{"compound": "Cd3PClI2", "space_group": "Pm, No. 6", "method": "HSE06 hybrid DFT", "average volume per atom [Å³ per atom]": 34.8}
{"compound": "CO2", "space_group": "R-3m, No. 166", "system": "pressurized to 6 GPa", "observed": "CO2 (Pa-3) at ambient pressure: volume 14.82 Å³/atom (150 K, diffraction)", "method": "MACE-MPA-0+D3(BJ) (machine-learned potential)", "average volume per atom [Å³ per atom]": 11.9}
{"compound": "Cu3Co intermetallic", "space_group": "Pmmm, No. 47", "method": "r2SCAN meta-GGA", "average volume per atom [Å³ per atom]": 11.4}
{"compound": "Ga3ScO6", "space_group": "R-3", "method": "DFT (PBEsol)", "average volume per atom [Å³ per atom]": 10.5}